Calculated properties

At the PBE level, trigonal Sn₂CuCoNb₂ (#156) shows an electronic DOS in a window of about ±0.2 eV centered on the Fermi energy of 0.814 states/eV per atom.
At the LDA level, a (1 1 0)-oriented surface of monoclinic In₂Ge₂O₇ (10.6 Å film) shows an ionization energy of 7.5 eV.
Measurements on Co (β (HCP), P63/mmc) find a mean surface energy of 2.1 J/m². At the PBEsol level, a (0001)-oriented surface of alpha-Co (#194) (15.9 Å film) shows a surface energy of 2.5 J m-2.
At the PBEsol level, the (11-20) surface of RbLuSe2 (R-3m) (8.3 Å film) (remark: doubtful: it includes the strain energy of another functional's geometry) shows a surface energy of 0.5 J m-2.
At the WC level, orthorhombic WGeSi (#63) shows a calculated energy gap of 0.0 eV.
As measured, GaSe (P-6m2) has a work function of 5.2 eV (ultraviolet photoemission in ultrahigh vacuum). At the PBE level, a (101̄0)-oriented surface of hexagonal GaSe (#194) (6.5 Å film) shows a work function Φ of 4.8 eV.
At the PBEsol level, monoclinic Ge₂Sb₂SeSTe₃ (#8) shows an E_f of -0.1 eV atom⁻¹.
According to PBEsol, the (001) surface of Ta3Ge4Si2 (C2) (6.7 Å film) has a work function Φ of 4.3 eV.
At the AM05 level, a neutral selenium vacancy defect (site 2 of 2) in rhombohedral Mn₆TeSe₅ (#155) (24-atom cell) shows a calculated largest gap near EF of 0.420 eV and a calculated electronic gap between occupied and empty levels of 0.000 eV.
At the WC level, a neutral silicon-on-niobium antisite defect in C11b NbSi₂ (27-atom cell) shows an electronic DOS in a window of about ±0.4 eV centered on the Fermi energy of 0.360 states/eV per atom.
In experiments on SnSSe (alloy, P-3m1), the band gap is 1.59 eV (nanostructure, diffuse reflectance). According to PBE+D3, a sheet of SnSSe (P21/m) (1 layer) has a calculated energy gap of 0.9 eV.
At the PBE+D3(BJ) level, Hf2ZrS6 (C2/m) (remark: doubtful) shows an electron effective mass m* of 0.58 mₑ.
According to LDA, a 2D sheet of berndtite (SnS₂) (#164) (2 layers) has a mh* (harmonic average over directions) of 0.415 mₑ.
According to r2SCAN+D3(BJ), a neutral O vacancy (site 3 of 8) in MgCdZn2O4 (P3m1) (48-atom cell) has a total magnetic moment per cell of 0.000 Bohr magnetons and a highest spin moment of any atom of 0.000 Bohr magnetons.
At the PBE+D3(BJ) level, rhombohedral Ce₂TeI₂ (#166) shows a magnetic moment of 0.5 μB/atom.
According to PET-OMat-S+D3(BJ) (machine-learned potential), neutral hydrogen at an interstitial site in monoclinic InAgI₄ (#10) (24-atom cell, from the pure elements) has a defect formation enthalpy ΔHf of 0.8 eV.